Computed values

Within PW91, AsCuLi₂ in Fm3̄m, No. 225 is found to have a DOS within ~0.2 eV of EF of 0.308 states/eV per atom and a mean carrier speed at the Fermi energy of 5.523 10⁵ m/s.
Within GGA-PBE, hcp Ag in P6₃/mmc, No. 194 (+3% biaxial strain in the (0001) plane, other dimensions held) is found to have a DOS within ~0.2 eV of EF of 0.292 states/eV per atom and a mean carrier speed at the Fermi energy of 12.97 10⁵ m/s.
cubic Br₃PbRb in Pm3̄m, No. 221 (at 2 GPa) was studied in SCAN, where its orientationally averaged effective hole mass (harmonic average) equals 0.122 m_0.
Within BLYP, B₄ThTi in Cmmm, No. 65 (on the lattice of ThVB4) is found to have a DOS within ~0.4 eV of EF of 0.336 states/eV per atom.
A sheet of MgAl2S4 was studied in GGA-PBEsol, where its mean in-plane stiffness (2D Young's modulus) equals 109.5 N/m.
Within HSE, a freestanding sheet of HfS₂Se₂Sn (-3% uniaxial strain in its plane, at right angles to a shortest lattice vector) (remark: doubtful) is found to have a CBM depth below vacuum of 5.99 eV.
Within GGA-PBEsol, CGe₂Si₂Zr in Imm2, No. 44 (remark: doubtful: it includes the strain energy of another functional's geometry) is found to have a heat of formation of 0.12 eV atom⁻¹.
BaFSbZn in P4/nmm, No. 129 was studied in PET-MAD-S 1.6+D3(BJ) (machine-learned potential), where its modulus of rigidity (Hill average) equals 25.90 GPa, its E_VRH equals 65.61 GPa, its c11 equals 99.91 GPa, its c12 equals 17.43 GPa, its c13 equals 34.93 GPa and its c33 equals 55.34 GPa.
Ge₇Pb in P3m1, No. 156 (-2% uniaxial strain along [0001]) was studied in SevenNet-0 (machine-learned potential), where its strain energy equals 1.043 meV per atom and its applied uniaxial stress (σ > 0 for tension) equals -0.633 GPa.
Within GGA-PBEsol, GaAlAsSb in R3m (+3% biaxial strain in the (0001) plane) is found to have an out-of-plane strain ε⊥ for the (0001) orientation of -1.449 %.
HfNi₂Si₄Zr in Pm, No. 6 (-3% biaxial strain in the (001) plane) was studied in RPBE, where its DOS within ~0.2 eV of EF equals 0.250 states/eV per atom.
Cr₃Li₄O₈V in C2, No. 5 was studied in PBE+U, where its heat of formation equals -2.43 eV atom⁻¹.
Within optB88-vdW, Ge₂HfSi₂Ti in C2, No. 5 (on the lattice of TiTaGe2Si2) is found to have a DOS within ~0.2 eV of EF of 0.341 states/eV per atom.
Within MS2, D022 Al₃Nb is found to have a DOS within ~0.2 eV of EF of 0.120 states/eV per atom.
Within r²SCAN, Cl₃I₃Rb₂Te in R3m, No. 160 is found to have an orientationally averaged effective hole mass (harmonic average) of 1.491 m_0.
Cs₂Se in P6₃/mmc, No. 194 (at 0.5 GPa) was studied in GW (G0W0 from PBEsol), where its calculated min. direct gap equals 3.296 eV.
Co₂Fe₂Ni in I4mm, No. 107 (+2.4% shear strain between [110] and [001]) was studied in MACE-MPA-0 (machine-learned potential), where its strain energy equals 2.721 meV per atom and its shear stress equals 3.137 GPa.
Within LDA (VWN), MoS₄W in P6̄m2, No. 187 (+2.4% biaxial strain in the (0001) plane) is found to have an electron effective mass m* of 0.61 m_0.
Within GGA-PBE, AlCNbTi in P3̄m1, No. 164 (-1.5% biaxial strain in the (0001) plane) is found to have a unit-cell parameter a of 3.046 Å, a cell length c of 13.99 Å, a mass per unit volume of 5.314 g cm⁻³, a mean nearest-neighbor separation of 2.321 Å, a shortest Nb–X distance (X in the first shell) of 2.165 Å and a longest Nb bond length in the first coordination shell of 2.165 Å.
Ba3Fe2O5S in P4/mmm was studied in GGA-PBE, where its magnetization M equals 0.76 μ_B/atom.
Within GGA-PBEsol, CsRbBa2Cl6 in P4/mmm is found to have an electron effective mass m* of 0.48 m_0.
Within GGA-PBE, Br₃Cl₃Cs₂Te in R3m, No. 160 is found to have a lowest Γ-point phonon frequency excluding acoustic modes (imaginary reported as negative) of 24.79 cm-1.
Within PW91, ZrTaC2 in Imma is found to have a DOS within ~0.4 eV of EF of 0.277 states/eV per atom and a configurational energy (R3̄m ordering taken as zero) of 20.42 meV per atom.
Within r²SCAN, monoclinic MnSb2S4 in C2/m is found to have a largest single-site spin moment (m_max) of 4.391 Bohr magnetons.
In the lab, KBSi2O6 (P212121) shows a = 4.704, b = 9.963, c = 10.435 Å (diffraction, on the paper's own axes). KBSi2O6 in P212121 (+3% uniaxial strain along [001]) was studied in r²SCAN, where its unit-cell parameter a equals 4.682 Å, its lattice parameter b equals 9.912 Å, its cell length c equals 10.76 Å, its mass per unit volume equals 2.689 g cm⁻³, its mean nearest-neighbor separation equals 1.655 Å and its shortest K–X distance (X in the first shell) equals 2.709 Å.
In the lab, CaO4W (I41/a) shows a bulk modulus of 78 GPa. CaO₄W in I4₁/amd, No. 141 was studied in r²SCAN, where its bulk modulus B equals 81 GPa.
Within PBE0, Ba₃O₉Ti₂Zr in P4mm, No. 99 (at 15 GPa) is found to have a calculated min. direct gap of 4.161 eV.
GeO₈Si₂Ti in P1̄, No. 2 (at 12 GPa) was studied in GLLB-SC (remark: doubtful), where its electron effective mass m* equals 2.20 m_0.
Within PBE0, BaTe₂ in I4/mcm, No. 140 is found to have a calculated bandgap energy of 1.58 eV.
As measured, GaN (F-43m) has a C11 of 285 GPa (4.7 K, picosecond acoustics). As measured, GaN (F-43m) has a Young's modulus of 293 GPa (film, Berkovich nanoindentation), a C12 of 149 GPa (film, 515 nm, 295 K, surface Brillouin scattering) and a C44 of 157.7 GPa (film, 515 nm, 295 K, surface Brillouin scattering). As measured, GaN (P63mc) has a shear modulus of 118 GPa. Within GGA-PBEsol, zinc-blende GaN in F4̄3m, No. 216 is found to have a modulus of rigidity (Hill average) of 98.68 GPa, an E_VRH of 254.2 GPa, a c11 of 275.3 GPa, a c12 of 161.9 GPa and a c44 of 143.0 GPa.
As measured, unstrained CSi (phase not stated) has a band gap of 3.2 eV. 14H-CSi in P3m1, No. 156 (+3% biaxial strain in the (0001) plane, other dimensions held) was studied in GFN1-xTB (tight binding), where its calculated bandgap energy equals 2.11 eV.
Co₂Ir in C2/c, No. 15 (-1.5% biaxial strain in the (001) plane) was studied in GGA-PBE, where its atomic volume equals 11.9 Å³ per atom.